Q: What does GGA-PBEsol give for HfZr₂Nb₂C₂N₃ (Imm2) (+0.8% uniaxial strain along [100])?
A: The atomic volume is 12 A^3/atom.

Task: estimate the PET-OMat-S (machine-learned potential) result for MgMo4Al (C2/m).
Answer: atomic volume 16 A^3/atom

Q: What does LDA give for cubic BaNbO₃?
A: The atomic volume is 13 A^3/atom.
Experiment gives BaNbO3 (Pm-3m) a volume of 13.18 Å³/atom (diffraction).

Task: estimate the PET-OMAD-S (machine-learned potential) result for RuCo₂PdSi₈ (P4/mmm) (at 4 GPa).
Answer: atomic volume 13 A^3/atom

Task: estimate the r2SCAN+D3(BJ) result for CdSnO₂ (P4mm) (at 1 GPa).
Answer: atomic volume 16 A^3/atom

Task: estimate the MACE-MPA-0 (machine-learned potential) result for bcc Ti.
Answer: atomic volume 17 A^3/atom
In the lab, it shows a volume of 17.68 Å³/atom (298 K, diffraction).

Q: What does r²SCAN give for SnPb₃Ge₄ (P4̄3m)?
A: The atomic volume is 31 A^3/atom.

Task: estimate the GGA-PBE result for CrNBr (Cmmm) (at 6 GPa).
Answer: atomic volume 14 A^3/atom

Q: What does GGA-PBE give for ScCr4P2 (P42/mnm)?
A: The atomic volume is 13 A^3/atom.

Task: estimate the PET-OMat-S+D3(BJ) (machine-learned potential) result for TiSi₂O₆ (C222) (+2% biaxial strain in the (001) plane).
Answer: atomic volume 16 A^3/atom

Task: estimate the GGA-PBE result for Hf3ZrN4 (Imm2) (+2% uniaxial strain along [010]).
Answer: atomic volume 12 A^3/atom

Q: What does SevenNet-l3i5+D3(BJ) (machine-learned potential) give for HfZr2TiO8 (Pmm2) (at 10 GPa)?
A: The atomic volume is 10 A^3/atom.

Task: estimate the AM05 result for fcc Ir (Fm3̄m).
Answer: atomic volume 14 A^3/atom
In the lab, it shows a volume of 14.15 Å³/atom (diffraction).

Q: What does PET-MAD-S 1.6 (machine-learned potential) give for ordered Sc₀.₂₅Ga₀.₂₅Al₀.₅N (Cm)?
A: The atomic volume is 12 A^3/atom.

Q: What does r²SCAN give for B2 MgAg (Pm-3m)?
A: The atomic volume is 18 A^3/atom.
In experiments on it, the volume is 16.85 Å³/atom (diffraction).

Q: What does GGA-PBEsol give for RuCoPtAg (Pmmm) (at 1.5 GPa)?
A: The atomic volume is 14 A^3/atom.

Task: estimate the PET-OMat-S (machine-learned potential) result for MnFeCo4Ni2 (P3m1) (-1% biaxial strain in the (0001) plane).
Answer: atomic volume 11 A^3/atom

Q: What does GGA-PBEsol give for Al₂BN₃ (P3m1)?
A: The atomic volume is 9 A^3/atom.

Q: What does LAK give for zinc-blende GaSb (F-43m)?
A: The atomic volume is 31 A^3/atom.

Task: estimate the r²SCAN result for ordered Cd₀.₁₂₅Zn₀.₈₇₅O (Amm2).
Answer: atomic volume 12 A^3/atom

Task: estimate the MACE-MPA-0 (machine-learned potential) result for TiPd2Zn (P4/mmm).
Answer: atomic volume 15 A^3/atom

Task: estimate the GGA-PBEsol result for ordered Sn₀.₂₅Ge₀.₇₅S (Cm).
Answer: atomic volume 20 A^3/atom

Q: What does MACE-MPA-0 (machine-learned potential) give for Hf₃Zr₂CN₄ (R3m) (+1% biaxial strain in the (10-10) plane)?
A: The atomic volume is 12 A^3/atom.

Task: estimate the PET-MAD-S 1.6 (machine-learned potential) result for HfCoIr₂Si₄ (Pm) (-3% biaxial strain in the (001) plane).
Answer: atomic volume 14 A^3/atom

Q: What does GGA-PBE give for EuSrO₂ (Pm)?
A: The atomic volume is 17 A^3/atom.

Q: What does PET-OMAD-S (machine-learned potential) give for Mo₆InAs (Pm3̄)?
A: The atomic volume is 15 A^3/atom.

Q: What does WC give for ordered Ta₀.₂₅Nb₀.₇₅P (C2) (+0.75% uniaxial strain along [100])?
A: The atomic volume is 16 A^3/atom.

Q: What does PET-OMAD-S (machine-learned potential) give for Hf₂ZrSiS₈ (Pmm2) (at 4.5 GPa)?
A: The atomic volume is 19 A^3/atom.

Task: estimate the SevenNet-0 (machine-learned potential) result for ScTaNb₂Mn₂ (Imm2) (-2% biaxial strain in the (001) plane).
Answer: atomic volume 17 A^3/atom

Task: estimate the optB86b-vdW result for ordered Sn₀.₇₅Si₀.₂₅C (P4̄3m) (-2.4% biaxial strain in the (001) plane).
Answer: atomic volume 14 A^3/atom

Q: What does GGA-PBEsol give for YScO₃ (P6₃/mmc)?
A: The atomic volume is 13 A^3/atom.

Task: estimate the MACE-MPA-0+D3(BJ) (machine-learned potential) result for δ-GaSe (+1.5% biaxial strain in the (0001) plane).
Answer: atomic volume 25 A^3/atom
Measurements on unstrained GaSe (P63mc) find a volume of 24.41 Å³/atom (diffraction).